Computed values

Q: What does DFT (PBEsol) give for orthorhombic WRuAl$_2$ [Amm2] (remark: without LO-TO splitting)?
A: The ω$_{max}$(Γ) is 397 cm-1.

Q: What does SevenNet-l3i5 (machine-learned potential) give for tetragonal Sr$_2$TiO$_3$F$_2$ [P4/nmm] (remark: without LO-TO splitting)?
A: The ω$_{max}$(Γ) is 855 cm-1.

Task: estimate the r2SCAN+D3(BJ)-ATM result for orthorhombic strontium hafnium oxide [Cmcm] (remark: without LO-TO splitting).
Answer: ω$_{max}$(Γ) 748 cm-1

Task: estimate the DFT (PBEsol) result for Mg2Si [Fm-3m] (remark: without LO-TO splitting).
Answer: ω$_{max}$(Γ) 282 cm-1
In experiments on it, the highest zone-centre phonon is 267 cm⁻¹ (at 300 K).

Q: What does r2SCAN meta-GGA give for tetragonal In$_2$SbBi [I$\bar{4}$2d] (remark: without LO-TO splitting)?
A: The ω$_{max}$(Γ) is 170 cm-1.

Task: estimate the PET-OMAD-S (machine-learned potential) result for BeScAlSe4 [I-4] (remark: without LO-TO splitting).
Answer: ω$_{max}$(Γ) 475 cm-1

Task: estimate the PET-OMAD-S+D3(BJ) (machine-learned potential) result for monoclinic Ba$_2$LaBiO$_6$ [C2/m] (uniaxially strained by -4.5% along [010], zero transverse strain) (remark: without LO-TO splitting).
Answer: ω$_{max}$(Γ) 664 cm-1

Task: estimate the DFT (PBEsol) result for Ag2Zn2AlGaTe6 [P1] (at 6 GPa) (remark: without LO-TO splitting).
Answer: ω$_{max}$(Γ) 362 cm-1

Q: What does PET-OMAD-S (machine-learned potential) give for epsilon-iron monosilicide (remark: without LO-TO splitting)?
A: The ω$_{max}$(Γ) is 467 cm-1.
Experimentally, it has a highest zone-centre phonon of 454 cm⁻¹ (cubic B20, single crystal, 4 K, far-infrared reflectivity).

Task: estimate the PET-MAD-S 1.6 (machine-learned potential) result for L12 Pt$_3$Pb [Pm$\bar{3}$m] (remark: without LO-TO splitting).
Answer: ω$_{max}$(Γ) 142 cm-1

Task: estimate the r2SCAN+D3(BJ) result for NaLaSe2 [R-3m] (remark: without LO-TO splitting).
Answer: ω$_{max}$(Γ) 185 cm-1

Q: What does MACE-MPA-0 (machine-learned potential) give for V5Ru [Cmmm] (remark: without LO-TO splitting)?
A: The ω$_{max}$(Γ) is 289 cm-1.

Q: What does HISS give for cubic CuGaAl [F$\bar{4}$3m] (remark: without LO-TO splitting)?
A: The ω$_{max}$(Γ) is 262 cm-1.

Task: estimate the PET-OMAD-S (machine-learned potential) result for MoPt2-type VNi$_2$ ((001)-plane biaxial strain: -2.4%) (remark: without LO-TO splitting).
Answer: ω$_{max}$(Γ) 298 cm-1

Q: What does rVV10 give for trigonal VSnTaS$_6$ [P3m1] (remark: without LO-TO splitting)?
A: The ω$_{max}$(Γ) is 367 cm-1.

Q: What does HSE06 hybrid DFT give for cubic Sc$_4$NO$_3$ [Pm$\bar{3}$m] (remark: without LO-TO splitting)?
A: The ω$_{max}$(Γ) is 506 cm-1.